| crystal | symmetry | system | expt. | method | remark | result |
|---|---|---|---|---|---|---|
| CsNCO | R3m | - | - | PBE0 | - | calculated E_g^dir 6.523 eV |
| hexagonal Al5C3N | No. 186 | +1.5% biaxial strain in the (10-10) plane | - | GW (G0W0 from PBEsol) | - | calculated E_g^dir 2.444 eV |
| rhombohedral gallium monosulfide | No. 166 | -1% uniaxial strain along [11-20] | unstrained GaS (P63/mmc): volume = 21.57 Å³/atom (diffraction) | rev-vdW-DF2 | - | volume per atom 21.8 Å³/atom |
| tetragonal AgNiGaAl | No. 99 | - | - | LDA | - | volume per atom 13.5 Å³/atom |
| Ga2In2AsSb3 | R3m | - | - | MACE-MPA-0 (machine-learned potential) | - | lowest ω_opt(Γ) (< 0 if imaginary) 31.61 cm⁻¹ |
| tetragonal SrRhGa | No. 129 | -1.5% biaxial strain in the (001) plane | - | PBEsol | without LO-TO splitting | highest-frequency Γ mode without LO–TO splitting 243 cm⁻¹ |
| ZrS2 | Fd-3m | - | - | r²SCAN | - | ν_H 0.224; longitudinal sound velocity v_l (polycrystalline) 4.840 km/s; polycrystalline shear wave velocity 2.886 km/s; Debye temperature from elastic wave velocities 330.5 K |
| GeBi2Se4 | R-3m | - | - | GFN1-xTB (tight binding) | - | G_Hill 21.33 GPa; E_VRH 56.74 GPa; c11 99.08 GPa; c12 40.27 GPa; c13 41.85 GPa; c33 65.11 GPa |
| rhombohedral RbBiTe2 | No. 166 | - | - | B1WC | - | calculated E_g^dir 1.908 eV |
| trigonal ZrSn2S5Se | No. 156 | - | - | HSE06+D3(BJ) | - | calculated band gap E_g 1.08 eV |
| rhombohedral CaZn3SeTe3 | No. 160 | at 6 GPa | - | LDA | - | volume per atom 26.2 Å³/atom |
| rhombohedral SrCu | No. 166 | - | - | r²SCAN | - | room-temperature resistivity 11.1 μΩ·cm |
| orthorhombic YRhC2 | No. 38 | -1% uniaxial strain along [010] | - | PBEsol | without LO-TO splitting | highest-frequency Γ mode without LO–TO splitting 1414 cm⁻¹ |
| monoclinic SrCa5Ga4As8 | No. 5 | - | - | r²SCAN | - | electron effective mass 0.35 m₀ |
| BaPtWO6 | P312 | - | - | PBEsol | - | E_form -1.93 eV per atom |
| cubic KAg3HfSe4 | No. 215 | - | - | r2SCAN+D3(BJ)-ATM | - | lowest ω_opt(Γ) (< 0 if imaginary) 33.10 cm⁻¹; average high-frequency dielectric constant 4.827; static refractive index n(0) averaged over directions 2.197; n_e − n_o 0.000 |
| L12 Pt3Pd | - | on the lattice of Pt3Ag | - | r²SCAN | - | room-temperature resistivity 13.0 μΩ·cm |
| orthorhombic Mo2PdSi3 | No. 38 | - | - | SevenNet-l3i5 (machine-learned potential) | - | volume per atom 14.1 Å³/atom |
| W3Ru | Pm-3m | - | - | HSE06 | doubtful: it includes the strain energy of another functional's geometry | E_form 0.37 eV per atom |
| cubic ScAuGe | No. 216 | -1.6% uniaxial strain along [111] | - | r2SCANh | - | calculated E_g^dir 1.306 eV |
| trigonal NiTeSe | No. 156 | on the lattice of PdTeSe | - | r²SCAN | - | ρ_ab (phonon-limited, 300 K) 37.49 μΩ·cm; c-axis electron-phonon resistivity at 300 K 45.62 μΩ·cm; EPC constant λ 0.514; 300 K electron mean free path 4.798 nm |
| trigonal KLaSnF6 | No. 143 | - | - | PBEsol | - | Debye temperature from elastic wave velocities 277.5 K |
| trigonal InGaN2 | No. 156 | -1% uniaxial strain along [0001] | - | r²SCAN | - | mean strain normal to the load axis 0.266 % |
| orthorhombic CaAuLi | No. 44 | - | - | HSE06 | - | bulk modulus B 38 GPa |